{"compound": "AuH", "space_group": "P63mc", "method": "r²SCAN", "remark": "doubtful", "mean atomic volume [A^3/atom]": 12.8}
{"compound": "hexagonal UPt2Sn", "space_group": "P63/mmc, hexagonal", "system": "+2.4% biaxial strain in the (0001) plane", "method": "HSE", "DOS near E_F (about ±0.2 eV) [states/eV per atom]": 0.625, "spin polarization near E_F [%]": 10.43, "maximum local spin moment [μB]": 1.983}
{"compound": "D019 MoIr3", "system": "-0.5% biaxial strain in the (0001) plane", "method": "r²SCAN", "mean atomic volume [A^3/atom]": 14.4, "measured": "unstrained MoIr3 (P63/mmc): volume 14.29 Å³/atom (diffraction)"}
{"compound": "rhombohedral LaInSeTe", "space_group": "R3m, rhombohedral", "method": "TPSS", "electron effective mass [mₑ]": 0.78}
{"compound": "tetragonal TaCoNi2", "space_group": "P4/mmm, tetragonal", "method": "EAM (force field)", "lowest zone-center optical phonon frequency (negative if imaginary) [cm^-1]": 155.4}
{"compound": "monoclinic InAl5P5Sb", "space_group": "Cm, monoclinic", "method": "MACE-MPA-0 (machine-learned potential)", "formation enthalpy [eV atom⁻¹]": -0.45}
{"compound": "monoclinic Y4Hf3Zr3O18", "space_group": "Cm, monoclinic", "method": "r²SCAN", "remark": "doubtful", "electron effective mass [mₑ]": 0.98}
{"compound": "RhSbS", "space_group": "Pmn21", "method": "PET-MAD-S 1.6 (machine-learned potential)", "incompressibility [GPa]": 123}
{"compound": "orthorhombic BaTiO3", "space_group": "Amm2, orthorhombic", "system": "+1.8% shear strain between [001] and [010]", "method": "r²SCAN", "remark": "doubtful", "reciprocal of the direction-averaged inverse hole effective mass [mₑ]": 1.282}
{"compound": "orthorhombic Ta4Co3Ir3Al6", "space_group": "Fmm2, orthorhombic", "system": "Fmm2 order with 50% unlike pairs", "method": "GGA-PBEsol", "magnetization M [μB/atom]": 0.11}
{"compound": "tetragonal Ir2Ni2Cu2AlGa5", "space_group": "I4mm, tetragonal", "system": "at 4 GPa", "method": "GGA-PBEsol", "DOS near E_F (about ±0.4 eV) [states/eV per atom]": 0.303}
{"compound": "tetragonal BeCaO2", "space_group": "I-42d, tetragonal", "system": "+1.5% biaxial strain in the (001) plane", "method": "HSE", "calculated minimum vertical band gap [eV]": 6.556, "median optical transition energy [eV]": 11.80, "total energy per atom referenced to zero strain [meV atom⁻¹]": 3.348, "mean in-plane normal stress in the tension-positive convention [GPa]": 3.668}
{"compound": "tetragonal MnCo2Al", "space_group": "P4/mmm, tetragonal", "method": "mBEEF", "remark": "doubtful: it includes the strain energy of another functional's geometry", "total-energy difference E − E(ordered Fm-3m) [meV atom⁻¹]": 28.27}
{"compound": "cubic Ca3GeO5", "space_group": "P-43m, cubic", "system": "-1.5% biaxial strain in the (001) plane, other dimensions held", "method": "vdW-DF2", "electron effective mass [mₑ]": 0.43}
{"compound": "tetragonal Ba5P2OSe", "space_group": "P4/mmm, tetragonal", "method": "HSE", "formation enthalpy [eV atom⁻¹]": -1.66}
{"compound": "V3Ru2", "space_group": "P4/mmm", "system": "+2% biaxial strain in the (110) plane, other dimensions held", "method": "r²SCAN", "DOS near E_F (about ±0.2 eV) [states/eV per atom]": 1.132, "mean in-plane normal stress in the tension-positive convention [GPa]": 10.45}
{"compound": "monoclinic C8H8N4O2", "space_group": "P21/c, monoclinic", "system": "at 1 GPa", "method": "r²SCAN+D3(BJ)", "calculated minimum vertical band gap [eV]": 4.630}
{"compound": "tetragonal FeCo8", "space_group": "I4/mmm, tetragonal", "method": "GGA-PBEsol", "mean atomic volume [A^3/atom]": 10.5}
{"compound": "trigonal InBAl2N4", "space_group": "P3m1, trigonal", "method": "HSE", "calculated E_g [eV]": 2.27}
{"compound": "TaOF2", "space_group": "P4/mmm", "method": "LDA", "elastic stiffness coefficient c44 [GPa]": 24.01}
{"compound": "monoclinic Sn3Si3N8", "space_group": "Pm, monoclinic", "method": "HSE", "calculated minimum vertical band gap [eV]": 2.902, "median optical transition energy [eV]": 9.459}
{"compound": "triclinic C40H24S2", "space_group": "P-1, triclinic", "method": "MN12-SX", "calculated E_g [eV]": 1.26, "measured": "C40H24S2 (P-1): optical gap 1.81 eV (film, UV-vis absorption onset)"}
{"compound": "Sc4Co3", "space_group": "R-3m", "system": "on the lattice of Sc4Ir3", "method": "GGA-PBEsol", "elastic stiffness coefficient c33 [GPa]": 77.22, "elastic stiffness coefficient c44 [GPa]": 47.30, "VRH Poisson's ratio": 0.294, "isotropic aggregate V_P [km s⁻¹]": 4.682, "isotropic aggregate V_S [km s⁻¹]": 2.530, "θ_D^el [K]": 319.7}
{"compound": "BaMg2Hg3O6", "space_group": "C2/m", "method": "r²SCAN", "mean atomic volume [A^3/atom]": 16.0}